{"formula": "KLaTi2O6", "sg": "Cm", "case": "Hf_Ti center (site 2 of 2), 1 out of 6", "xc": "HSE06 hybrid DFT", "calculated widest DOS gap near the Fermi level EF [eV]": 3.823, "calculated highest occupied to lowest unoccupied eigenvalue gap [eV]": 3.823}
{"formula": "Bi2InSbTe6", "case": "free-standing 2D crystal", "xc": "HSE03", "calculated widest DOS gap near the Fermi level EF [eV]": 0.885, "calculated highest occupied to lowest unoccupied eigenvalue gap [eV]": 0.885}
{"formula": "W4Se5S3", "sg": "Cm", "xc": "PBE0", "calculated widest DOS gap near the Fermi level EF [eV]": 2.144, "calculated highest occupied to lowest unoccupied eigenvalue gap [eV]": 2.144}
{"formula": "InGa2Al3N6", "sg": "Cm", "case": "Al_Ga (q = 0) center (site 2 of 2), 36-site supercell", "xc": "HSE06@PBE", "calculated widest DOS gap near the Fermi level EF [eV]": 3.270, "calculated highest occupied to lowest unoccupied eigenvalue gap [eV]": 3.270}
{"formula": "GeSi5N8", "sg": "Pm", "case": "Va_N (q = 0) center (site 5 of 8), 28-site supercell", "xc": "HSE06 hybrid DFT", "calculated widest DOS gap near the Fermi level EF [eV]": 2.395, "calculated highest occupied to lowest unoccupied eigenvalue gap [eV]": 0.000}
{"formula": "HfTiZr2O8", "sg": "C222", "case": "Va_Zr (q = 0) center, 36-site supercell", "xc": "PBEsol0", "calculated widest DOS gap near the Fermi level EF [eV]": 1.928, "calculated highest occupied to lowest unoccupied eigenvalue gap [eV]": 1.221, "total magnetic moment per cell [μB]": 4, "largest local spin magnetic moment μ_spin [μB]": 0.918}
{"formula": "cadmium indium sulfide", "sg": "I41/amd", "measured": "CdIn2S4 (Fd-3m): band gap 2.2 eV (single crystal, 0 K, electrical measurements)", "xc": "PBEsol+D3", "calculated widest DOS gap near the Fermi level EF [eV]": 0.895, "calculated highest occupied to lowest unoccupied eigenvalue gap [eV]": 0.895}
{"formula": "CdZn4O5", "sg": "Cm", "case": "Va_O (q = 0) center (site 4 of 5), 30-site supercell", "xc": "HSE06@PBE", "calculated widest DOS gap near the Fermi level EF [eV]": 1.471, "calculated highest occupied to lowest unoccupied eigenvalue gap [eV]": 1.471}
{"formula": "B1 magnesium oxide", "case": "Va_O (q = 0) center, 32-site supercell", "measured": "undoped MgO (magnesia, Fm-3m): band gap 7.8 eV", "xc": "DFT (PBEsol)", "calculated widest DOS gap near the Fermi level EF [eV]": 3.085, "calculated highest occupied to lowest unoccupied eigenvalue gap [eV]": 3.085}
{"formula": "Li3AsO4", "sg": "Pmn21", "case": "neutral O vacancy (site 1 of 3), 32-atom cell", "xc": "r2SCAN+D4", "calculated widest DOS gap near the Fermi level EF [eV]": 4.138, "calculated highest occupied to lowest unoccupied eigenvalue gap [eV]": 4.138}
{"formula": "CdZn2O3", "sg": "P3m1", "case": "neutral O vacancy (next to 4 Zn), 24-atom cell", "xc": "B3LYP", "calculated widest DOS gap near the Fermi level EF [eV]": 1.556, "calculated highest occupied to lowest unoccupied eigenvalue gap [eV]": 1.556}
{"formula": "AlB5N6", "sg": "P31m", "case": "Va_N (q = 0) center (site 1 of 3), 36-site supercell", "xc": "PBE+D3(BJ)", "calculated widest DOS gap near the Fermi level EF [eV]": 2.195, "calculated highest occupied to lowest unoccupied eigenvalue gap [eV]": 0.314}
{"formula": "CdHgS2", "sg": "R3m", "case": "neutral S vacancy (next to 1 Cd and 3 Hg), 28-atom cell", "xc": "AM05", "calculated widest DOS gap near the Fermi level EF [eV]": 1.085, "calculated highest occupied to lowest unoccupied eigenvalue gap [eV]": 1.085}
{"formula": "theta-alumina", "case": "Ga_Al center (6-fold site), 1 out of 12", "measured": "undoped Al2O3 (θ, C2/m): band gap 7.4 eV", "xc": "HSE06@PBE", "calculated widest DOS gap near the Fermi level EF [eV]": 5.937, "calculated highest occupied to lowest unoccupied eigenvalue gap [eV]": 5.937}
{"formula": "baddeleyite-type TaNO", "case": "Va_N (q = 0) center, 24-site supercell", "measured": "undoped TaNO (P21/c): band gap 2.4 eV (powder, metal-loaded photocatalyst)", "xc": "PBE+rVV10L", "calculated widest DOS gap near the Fermi level EF [eV]": 0.980, "calculated highest occupied to lowest unoccupied eigenvalue gap [eV]": 0.000}
{"formula": "Mg4SnSiO8", "sg": "F-43m", "xc": "PBE0@PBE", "calculated widest DOS gap near the Fermi level EF [eV]": 5.769, "calculated highest occupied to lowest unoccupied eigenvalue gap [eV]": 5.769}